## BaMgF4 (space group Cmcm)
HSE results
unit-cell edge length a: 4.164 Å
lattice parameter b: 14.52 Å
c-axis lattice parameter: 5.758 Å
crystallographic density Dx: 4.535 g/cm³
average distance from each atom to its closest neighbor: 2.081 Å
shortest Ba–neighbor distance in the first coordination shell: 2.626 Å
experiment: BaMgF4 (Cmc21): density = 4.5 g/cm³

## Hf2MoSiC4 (space group P3m1), P3m1 order with 20% unlike pairs
r²SCAN results
unit-cell edge length a: 3.369 Å
c-axis lattice parameter: 11.16 Å
crystallographic density Dx: 8.011 g/cm³
average distance from each atom to its closest neighbor: 2.006 Å

## Pd8Sn3 (space group C2/m, no. 12)
r²SCAN results
unit-cell edge length a: 8.612 Å
lattice parameter b: 4.042 Å
c-axis lattice parameter: 10.77 Å
crystallographic density Dx: 11.22 g/cm³
average distance from each atom to its closest neighbor: 2.746 Å
∠(a, c) of the conventional cell: 107.5 degrees

## TiRuO3 (space group R3c, no. 161)
r²SCAN results
unit-cell edge length a: 4.880 Å
c-axis lattice parameter: 14.94 Å
crystallographic density Dx: 6.367 g/cm³
average distance from each atom to its closest neighbor: 1.962 Å

## Y5Sc3As2P6 (space group R-3m, no. 166)
r²SCAN results
unit-cell edge length a: 7.910 Å
c-axis lattice parameter: 19.36 Å
crystallographic density Dx: 4.346 g/cm³
average distance from each atom to its closest neighbor: 2.769 Å

## Ru3Pt2Ag (space group Cm, no. 8)
GGA-PBEsol results
unit-cell edge length a: 14.24 Å
lattice parameter b: 2.708 Å
c-axis lattice parameter: 4.746 Å
crystallographic density Dx: 15.41 g/cm³
average distance from each atom to its closest neighbor: 2.630 Å
∠(a, c) of the conventional cell: 109.4 degrees

## TaNbO5 (space group Immm, no. 71)
r²SCAN results
unit-cell edge length a: 3.839 Å
lattice parameter b: 7.722 Å
c-axis lattice parameter: 13.07 Å
crystallographic density Dx: 6.066 g/cm³
average distance from each atom to its closest neighbor: 1.931 Å

## LiSmCu2P2 (space group P-3m1, no. 164)
GGA-PBEsol results
unit-cell edge length a: 3.963 Å
c-axis lattice parameter: 6.608 Å
crystallographic density Dx: 6.400 g/cm³
average distance from each atom to its closest neighbor: 2.462 Å

## α-NaHg
r²SCAN results
unit-cell edge length a: 7.185 Å
lattice parameter b: 10.72 Å
c-axis lattice parameter: 5.201 Å
crystallographic density Dx: 7.412 g/cm³
average distance from each atom to its closest neighbor: 3.078 Å
shortest interatomic distance involving Hg: 3.024 Å
experiment: a = 7.19, b = 10.79, c = 5.21 Å (diffraction, on the paper's own axes)

## Ni7Ge2Si2 (space group P3m1, no. 156), pressure: 3 GPa
r²SCAN results
unit-cell edge length a: 3.872 Å
c-axis lattice parameter: 9.771 Å
crystallographic density Dx: 8.014 g/cm³
average distance from each atom to its closest neighbor: 2.299 Å
shortest Ge–neighbor distance in the first coordination shell: 2.236 Å
longest Ge bond length in the first coordination shell: 2.598 Å

## HfZrSnSe6 (space group P312, no. 149)
r2SCAN+rVV10 results
unit-cell edge length a: 6.580 Å
c-axis lattice parameter: 6.267 Å
crystallographic density Dx: 6.093 g/cm³
average distance from each atom to its closest neighbor: 2.683 Å

## Rh4CoSi2 (space group R-3m, no. 166), magnetic configuration: parallel
GGA-PBEsol results
unit-cell edge length a: 4.028 Å
c-axis lattice parameter: 19.79 Å
crystallographic density Dx: 9.440 g/cm³
average distance from each atom to its closest neighbor: 2.434 Å

## Fe4Ge (space group I4/m), spins parallel
GGA-PBEsol results
unit-cell edge length a: 6.186 Å
c-axis lattice parameter: 2.957 Å
crystallographic density Dx: 8.687 g/cm³
average distance from each atom to its closest neighbor: 2.437 Å

## MgTeMoO6 (space group P2_12_12, no. 18), (001) plane strained biaxially by +3%
r2SCAN+rVV10 results
unit-cell edge length a: 5.168 Å
lattice parameter b: 5.405 Å
c-axis lattice parameter: 8.660 Å
crystallographic density Dx: 4.720 g/cm³
average distance from each atom to its closest neighbor: 1.852 Å
shortest Mo–neighbor distance in the first coordination shell: 1.712 Å
experiment: MgTeMoO6 (P21212): a = 5.038, b = 5.269, c = 8.899 Å (296 K, diffraction, on the paper's own axes)

## LiLa2FeO6 (space group R-3, no. 148), +0.75% [0001] uniaxial strain
HSE results
remark: not the ground state
unit-cell edge length a: 5.437 Å
c-axis lattice parameter: 13.15 Å
crystallographic density Dx: 6.460 g/cm³
average distance from each atom to its closest neighbor: 1.975 Å
shortest O–neighbor distance in the first coordination shell: 1.832 Å
longest O bond length in the first coordination shell: 2.037 Å

## C48H20Cl4 (space group P-1), at 4 GPa
r2SCAN+D3(BJ) results
unit-cell edge length a: 3.551 Å
lattice parameter b: 13.52 Å
crystallographic density Dx: 1.962 g/cm³
average distance from each atom to its closest neighbor: 1.237 Å
shortest H–neighbor distance in the first coordination shell: 1.068 Å
longest H bond length in the first coordination shell: 1.081 Å
experiment: C48H20Cl4 (P-1): a = 4.074, b = 14.151, c = 14.771 Å (single crystal, 200 K, single-crystal X-ray diffraction, on the paper's own axes)

## TaTi3C2Si2 (space group Pmm2, no. 25), pressure: 9 GPa
r²SCAN results
unit-cell edge length a: 2.971 Å
lattice parameter b: 5.630 Å
c-axis lattice parameter: 6.299 Å
crystallographic density Dx: 6.380 g/cm³
average distance from each atom to its closest neighbor: 2.255 Å
shortest Si–neighbor distance in the first coordination shell: 2.590 Å

## Gd3Pd6In2Sn3 (space group Pmmn, no. 59)
PBE+U results
unit-cell edge length a: 4.580 Å
lattice parameter b: 12.96 Å
c-axis lattice parameter: 10.01 Å

## NbO (space group Pm-3m), -0.75% uniaxial strain along [111]
r²SCAN results
unit-cell edge length a: 4.213 Å
crystallographic density Dx: 7.255 g/cm³
average distance from each atom to its closest neighbor: 2.107 Å
shortest O–neighbor distance in the first coordination shell: 2.107 Å
longest O bond length in the first coordination shell: 2.107 Å
mean transverse strain ε_trans: 0.225 %
experiment: unstrained NbO (Pm-3m): a = 4.21 Å (X-ray diffraction); unstrained NbO (cubic, Pm-3m): density = 7.3 g/cm³ (theoretical density)

## Cs2CaCd2S4 (space group C2/m)
r²SCAN results
unit-cell edge length a: 16.05 Å
lattice parameter b: 4.237 Å
c-axis lattice parameter: 8.143 Å
crystallographic density Dx: 4.150 g/cm³
average distance from each atom to its closest neighbor: 2.787 Å
∠(a, c) of the conventional cell: 107.8 degrees

## PdAgZnAl (space group F-43m, no. 216)
r²SCAN results
unit-cell edge length a: 6.189 Å
crystallographic density Dx: 8.591 g/cm³
average distance from each atom to its closest neighbor: 2.680 Å

## Ca2ZnNSb (space group P2_1/m, no. 11), (100) plane strained biaxially by -0.5%
HSE results
unit-cell edge length a: 6.969 Å
lattice parameter b: 4.005 Å
c-axis lattice parameter: 8.248 Å
crystallographic density Dx: 4.262 g/cm³
average distance from each atom to its closest neighbor: 2.249 Å
shortest Sb–neighbor distance in the first coordination shell: 2.571 Å

## Ir3Pt2Al5 (space group P4/mmm), -1% biaxial strain in the (001) plane
r²SCAN results
unit-cell edge length a: 2.900 Å
c-axis lattice parameter: 16.36 Å
crystallographic density Dx: 13.29 g/cm³
average distance from each atom to its closest neighbor: 2.607 Å
shortest Pt–neighbor distance in the first coordination shell: 2.661 Å
longest Pt bond length in the first coordination shell: 3.392 Å

## Nb2WMo4 (space group Fmm2, no. 42), +2.4% [010] uniaxial strain
r²SCAN results
unit-cell edge length a: 3.179 Å
lattice parameter b: 4.632 Å
c-axis lattice parameter: 31.22 Å
crystallographic density Dx: 10.89 g/cm³
average distance from each atom to its closest neighbor: 2.722 Å
shortest W–neighbor distance in the first coordination shell: 2.698 Å

## ZrMo2SiC4 (space group P3m1, no. 156), (11-20) plane strained biaxially by -0.5%
r²SCAN results
unit-cell edge length a: 3.422 Å
c-axis lattice parameter: 10.09 Å
crystallographic density Dx: 5.803 g/cm³
average distance from each atom to its closest neighbor: 1.981 Å
shortest Zr–neighbor distance in the first coordination shell: 2.130 Å
longest Zr bond length in the first coordination shell: 2.348 Å

## Hf2TiPd2Ni2Sb4 (space group Pm, no. 6), pressure: 4 GPa
r²SCAN results
unit-cell edge length a: 6.669 Å
lattice parameter b: 4.041 Å
c-axis lattice parameter: 7.558 Å
crystallographic density Dx: 9.963 g/cm³
average distance from each atom to its closest neighbor: 2.580 Å
shortest Sb–neighbor distance in the first coordination shell: 2.498 Å

## MgCdZnHgS4 (space group I-4, no. 82)
HSE results
unit-cell edge length a: 5.732 Å
c-axis lattice parameter: 11.38 Å
crystallographic density Dx: 4.715 g/cm³
average distance from each atom to its closest neighbor: 2.418 Å

## scheelite-type BaMoO4 (space group I41/a), -3% biaxial strain in the (001) plane
HSE results
unit-cell edge length a: 5.454 Å
c-axis lattice parameter: 13.18 Å
crystallographic density Dx: 5.036 g/cm³
average distance from each atom to its closest neighbor: 1.917 Å
shortest O–neighbor distance in the first coordination shell: 1.757 Å
longest O bond length in the first coordination shell: 1.757 Å
experiment: unstrained BaMoO4 (I41/a): a = 5.56 Å (powder XRD), density = 4.975 g/cm³ (298 K)

## C18H12N2O2 (space group C2, no. 5), pressure: 2 GPa
r2SCAN+D3(BJ) results
unit-cell edge length a: 14.86 Å
lattice parameter b: 7.905 Å
c-axis lattice parameter: 5.043 Å
crystallographic density Dx: 1.617 g/cm³
average distance from each atom to its closest neighbor: 1.161 Å
shortest C–neighbor distance in the first coordination shell: 1.076 Å

## SnGe2STe2 (space group P-3m1, no. 164)
r²SCAN results
unit-cell edge length a: 4.177 Å
c-axis lattice parameter: 10.26 Å
crystallographic density Dx: 5.906 g/cm³
average distance from each atom to its closest neighbor: 2.905 Å

## Ti4Ru2CoCu (space group Amm2, no. 38)
r²SCAN results
unit-cell edge length a: 3.052 Å
lattice parameter b: 5.953 Å
c-axis lattice parameter: 12.37 Å
crystallographic density Dx: 7.627 g/cm³
average distance from each atom to its closest neighbor: 2.607 Å

## In5GaAs2Sb4 (space group Pm), +0.5% uniaxial strain along [010]
r²SCAN results
unit-cell edge length a: 7.114 Å
lattice parameter b: 4.104 Å
c-axis lattice parameter: 10.62 Å
crystallographic density Dx: 6.859 g/cm³
average distance from each atom to its closest neighbor: 2.881 Å
shortest Sb–neighbor distance in the first coordination shell: 2.964 Å